Task: estimate the HSEsol result for cubic BaO3Ti (Pm-3m).
Answer: bulk modulus 199 GPa
In experiments on BaO3Ti (Pm-3m), the bulk modulus is 200 GPa (cubic perovskite).

Task: estimate the OFR2 result for chalcopyrite As2GeZn.
Answer: bulk modulus 68 GPa

Task: estimate the DFT-LDA result for MnP-type CoP.
Answer: bulk modulus 235 GPa

Q: What does r²SCAN give for hP12-B2W (P63/mmc)?
A: The bulk modulus is 338 GPa.
Experimentally, B2W (P63/mmc) has a bulk modulus of 349 GPa (powder, ultrasonic).

Task: estimate the r2SCAN+rVV10 result for rock-salt SrTe (Fm-3m).
Answer: bulk modulus 37 GPa
In the lab, it shows a bulk modulus of 39.5 GPa (powder).

Task: estimate the DFT-LDA result for alpha-AlHO2.
Answer: bulk modulus 178 GPa
In the lab, it shows a bulk modulus of 145.3 GPa (ultrasonics by Haussühl).

Q: What does BLYP, Reuss's bound, as under hydrostatic pressure give for body-centered orthorhombic BeH2?
A: The bulk modulus is 17 GPa.

Q: What does GGA-PBE give for hcp Ho?
A: The bulk modulus is 43 GPa.
As measured, Ho (P63/mmc) has a bulk modulus of 39.7 GPa (measurement temperature between 1 and 300 K).

Q: What does PBEsol, Reuss's bound at 300 K, on the crystal relaxed again in that give for rock-salt EuTe?
A: The bulk modulus is 37 GPa.
In the lab, it shows a bulk modulus of 40 GPa (high-pressure compression).

Q: What does PBE+D3 give for CoFe2O4 (Imma) (remark: D3 may have made this false)?
A: The bulk modulus is 176 GPa.
When CoFe2O4 (Fd-3m) is measured, the bulk modulus is 185.7 GPa.

Task: estimate the PBE+D3 result for LaRu4P12 (Im-3).
Answer: bulk modulus 177 GPa
Experiment gives it a bulk modulus of 172 GPa (powder, high-pressure synchrotron XRD).

Q: What does HSE06+D3, on the crystal relaxed again in that, Reuss's bound, as under hydrostatic pressure give for rhombohedral Bi (R-3m) (remark: relaxed again to a volume 8% smaller than its ground state's)?
A: The bulk modulus is 45 GPa.
In experiments on Bi (R-3m), the bulk modulus is 31.3 GPa (293 K).

Task: estimate the HSEsol result for rock-salt CsF.
Answer: bulk modulus 26 GPa
When it is measured, the bulk modulus is 25 GPa (295 K, average of room-temperature measurements in Landolt-Börnstein).

Q: What does DFT-LDA give for rock-salt CHf (Fm-3m)?
A: The bulk modulus is 262 GPa.
Experiment gives it a bulk modulus of 241 GPa (298 K).

Task: estimate the r²SCAN result for NaCl-type SeYb.
Answer: bulk modulus 56 GPa
In the lab, it shows a bulk modulus of 61 GPa.

Q: What does GGA-PBE give for BaO11V6 (P63/mmc)?
A: The bulk modulus is 187 GPa.

Task: estimate the PET-OMat, Reuss's bound at 300 K, on a structure that the potential relaxed and DFT didn't result for bixbyite In2O3 (Ia-3).
Answer: bulk modulus 135 GPa
Measurements on it find a bulk modulus of 184 GPa (powder, synchrotron XRD in diamond anvil cell at room temperature).

Task: estimate the LDA, Reuss's bound, as under hydrostatic pressure result for aragonite-type CO3Sr.
Answer: bulk modulus 69 GPa
In the lab, it shows a bulk modulus of 58 GPa (strontianite, isothermal, pressure derivative assumed 4, DAC compression).

Q: What does HSE06+D3, Reuss's bound, as under hydrostatic pressure give for KAl3(SO4)2(OH)6 (R-3m)?
A: The bulk modulus is 62 GPa.

Q: What does PBEsol, Reuss's bound at 300 K, on the crystal relaxed again in that give for A15 Nb3Sn (Pm-3n)?
A: The bulk modulus is 171 GPa.
As measured, it has a bulk modulus of 160 GPa (300 K).

Q: What does revTPSS give for pyrite-type As2Pt?
A: The bulk modulus is 149 GPa.
Measurements on As2Pt (Pa-3) find a bulk modulus of 224 GPa (cubic pyrite, powder, synchrotron X-ray diffraction in diamond anvil cell).

Q: What does rVV10, Reuss's bound, as under hydrostatic pressure give for Y-123 (Ba2Cu3O7Y)?
A: The bulk modulus is 114 GPa.
Experimentally, it has a bulk modulus of 72.5 GPa (200 K, bulk YBCO with microcracks).

Task: estimate the LAK result for CSnZr2 MAX phase.
Answer: bulk modulus 129 GPa

Task: estimate the rev-vdW-DF2 result for karelianite (O3V2).
Answer: bulk modulus 214 GPa
Measurements on it find a bulk modulus of 170.4 GPa (α-Al2O3 type (trigonal), single crystal, 298 K, adiabatic, Hill average, ultrasonic pulse).

Task: estimate the BLYP result for SSiZr (P4/nmm).
Answer: bulk modulus 105 GPa
Experimentally, it has a bulk modulus of 141 GPa (tetragonal PbFCl-type, high-pressure synchrotron XRD).

Task: estimate the r2SCAN0 result for CoF2 (P42/mnm).
Answer: bulk modulus 121 GPa
When it is measured, the bulk modulus is 104 GPa (at room temperature, by x-ray diffraction under pressure).

Task: estimate the PBE+D3 result for paraguanajuatite (Bi2Se3).
Answer: bulk modulus 37 GPa
Experiment gives Bi2Se3 (R-3m) a bulk modulus of 32.9 GPa (powder, equation-of-state fit).

Q: What does HSE06+D3 give for rock-salt EuO?
A: The bulk modulus is 101 GPa.
Measurements on it find a bulk modulus of 97 GPa (halite, isothermal).

Q: What does RPA give for B2 AlNi (structure relaxed at the r²SCAN level)?
A: The bulk modulus is 152 GPa.
Experiment gives it a bulk modulus of 158 GPa.

Q: What does PBE0, Reuss's bound, as under hydrostatic pressure give for rhombohedral Sb2Te3 (R-3m)?
A: The bulk modulus is 10 GPa.
In experiments on it, the bulk modulus is 30.2 GPa (powder, high-pressure X-ray diffraction).

Task: estimate the RPA result for hexagonal B2Mg (structure relaxed at the r²SCAN level).
Answer: bulk modulus 146 GPa
Measurements on it find a bulk modulus of 147.2 GPa.

Task: estimate the r2SCANh result for B2CLuNi2 (I4/mmm).
Answer: bulk modulus 205 GPa